Computed values

Q: What does DFT-PBEsol give for UGe2 (Cmmm) (+4.5% biaxial strain in the (100) plane, other dimensions held)?
A: The calculated electronic band gap is 0.00 eV.
Measurements on unstrained UGe2 (orthorhombic, Cmmm) find a band gap of 0 eV (a metal, no gap).

Task: estimate the DFT-PBEsol result for MnFeRhGe (F-43m) (-1.6% biaxial strain in the (111) plane).
Answer: orbital part of the moment on the most strongly magnetic element 0.027 Bohr magnetons, strain energy 8.691 meV/atom and average in-plane normal stress (+ tensile, − compressive) -7.098 GPa

Task: estimate the DFT-r2SCAN result for CsSiS3 (P-1).
Answer: electron effective mass 0.94 m_0

Q: What does HSE06+D3 give for AlAsSiS (P3m1) (+1% biaxial strain in the (0001) plane, other dimensions held)?
A: The mean distance to the closest neighbouring atom is 2.350 Å, the smallest first-neighbour distance of aluminum is 2.322 Å and the largest Al–ligand distance in the first coordination shell is 2.422 Å.

Task: estimate the MACE-MPA-0 (machine-learned potential) result for AgSmO2 (R-3m).
Answer: E_f -2.33 eV per atom

Q: What does DFT-r2SCAN give for Pt2RhNi3 (P3m1)?
A: The calculated density is 14.13 g/cm³, the mean distance to the closest neighbouring atom is 2.526 Å, the a-axis length is 2.665 Å, the unit-cell parameter c is 12.79 Å and the mean bond length between the Ni site and its 12 nearest neighbours is 2.579 Å.

Task: estimate the r2SCAN+D3(BJ) result for ordered WSe1.25S0.75 (Cm).
Answer: smallest first-neighbour distance of sulfur 2.398 Å and largest S–ligand distance in the first coordination shell 2.409 Å

Task: estimate the mBEEF result for rhombohedral CdUO4 (+1.5% biaxial strain in the (0001) plane) (remark: doubtful).
Answer: electron effective mass 3.70 m_0

Q: What does DFT-r2SCAN give for IrTiGe (Pnma)?
A: The θD from the mean sound velocity is 362.0 K.
Measurements on IrTiGe (Pnma) find a Debye temperature of 399 K (polycrystal, calorimetric, T^3 term of low-temperature specific heat).

Q: What does DFT-PBEsol give for Fe2Y4Cd3 (P2/m) (no spin)?
A: The electronic density of states near the Fermi level (within about 0.4 eV) is 1.005 states/eV per atom.

Q: What does DFT-PBEsol give for MnScSi (P4/nmm)?
A: The E_f is -0.66 eV per atom.

Q: What does DFT-PBEsol give for CaPO3 (R-3)?
A: The harmonic mean of the directional hole effective masses is 1.022 m_0, the shear modulus (VRH average) is 48.68 GPa, the E_VRH is 133.9 GPa, the C11 is 276.4 GPa and the C12 is 158.9 GPa.